DFT results

When Ti3HfO8 (C2/m) is calculated with PET-OMat-S+D3(BJ) (machine-learned potential), the V/N is 11.0 Å³/atom.

When ZnCdCl4 (C2/m) is calculated with PET-OMAD-S+D3(BJ) (machine-learned potential), the V/N is 21.6 Å³/atom.

When hexagonal MoP is calculated with GGA-PBEsol, the V/N is 14.2 Å³/atom. As measured, it has a volume of 14.35 Å³/atom (diffraction).

When PdSn4 (Ccce) is calculated with DFT-LDA, the V/N is 23.0 Å³/atom. As measured, it has a volume of 23.55 Å³/atom (diffraction).

We ran PET-OMat-S+D3(BJ) (machine-learned potential) on InSc4N5 (C2/m) (uniaxially strained by -1.6% along [001]) and found that its V/N is 11.4 Å³/atom.

We ran GGA-PBE on SnSi3O8 (Immm) (-1% biaxial strain in the (001) plane) and found that its V/N is 9.0 Å³/atom.

When RbAgIn2Br8 (P-1) (at 1 GPa) is calculated with GGA-PBEsol, the V/N is 29.3 Å³/atom.

When edgarbaileyite (Hg6Si2O7) (uniaxially strained by -0.5% along [010]) is calculated with CHGNet 0.3.0 (machine-learned potential), the V/N is 18.7 Å³/atom. When unstrained Hg6Si2O7 (C2/m) is measured, the volume is 16.74 Å³/atom (diffraction).

We ran GGA-PBEsol on perovskite ZnKF3 (Pm-3m) and found that its V/N is 13.4 Å³/atom. As measured, ZnKF3 (Pm-3m) has a volume of 13.29 Å³/atom (diffraction).

When ZnMgO2 (Cm) (uniaxially strained by +1% along [100]) is calculated with GGA-PBE, the V/N is 12.3 Å³/atom.

When HfSiO4 (Ima2) is calculated with MACE-MPA-0 (machine-learned potential), the V/N is 25.5 Å³/atom. Experimentally, HfSiO4 (I41/amd) has a volume of 10.73 Å³/atom (diffraction).

When CoBiO3 (R3c) (+2% biaxial strain parallel to (0001)) is calculated with GGA-PBEsol, the V/N is 11.1 Å³/atom.

When inverse perovskite SnSr3O (uniaxially strained by -3% along [110]) is calculated with PBE+D3(BJ), the V/N is 26.4 Å³/atom.

We ran PET-MAD-S 1.6 (machine-learned potential) on Mg4Se3Te (Cm) (-1.5% biaxial strain in the (001) plane) and found that its V/N is 27.7 Å³/atom.

When ZrBaTe3 (P63/mmc) is calculated with PET-OMat-S (machine-learned potential), the V/N is 35.1 Å³/atom.

When LiSbTe2 (P-3m1) (uniaxially strained by -2% along [0001]) is calculated with GGA-PBEsol, the V/N is 27.2 Å³/atom.

When KTaSe3 (Pm-3m) is calculated with revTPSS, the V/N is 26.3 Å³/atom.

When NiY6I10 (P-1) (uniaxially strained by +1.5% along [001]) is calculated with PET-OMat-S (machine-learned potential), the V/N is 38.9 Å³/atom. As measured, unstrained NiY6I10 (P-1) has a volume of 36.06 Å³/atom (293 K, diffraction).

We ran GGA-PBE on YNbO4 (P2/c) (-0.75% biaxial strain in the (010) plane) and found that its V/N is 12.4 Å³/atom. In experiments on unstrained YNbO4 (C2/c), the volume is 12.36 Å³/atom (diffraction).

We ran RPBE on Al4PAs3 (Pmm2) (+1.5% biaxial strain parallel to (001)) and found that its V/N is 23.7 Å³/atom.

When FeSe (Fm-3m) is calculated with rev-vdW-DF2 (remark: not the ground state), the V/N is 16.4 Å³/atom. As measured, FeSe (P4/nmm) has a volume of 19.68 Å³/atom (293 K, diffraction).

We ran MACE-MPA-0 (machine-learned potential) on TiNb2HfC4 (C2/m) (+1.2% biaxial strain parallel to (001)) and found that its V/N is 11.6 Å³/atom.

We ran SevenNet-0 (machine-learned potential) on BiSi3 (Im-3m) (-1% biaxial strain parallel to (001)) and found that its V/N is 20.4 Å³/atom.

When LaNi3 (R-3m) is calculated with PET-OMat-S (machine-learned potential), the V/N is 15.2 Å³/atom. As measured, it has a volume of 15.56 Å³/atom (diffraction).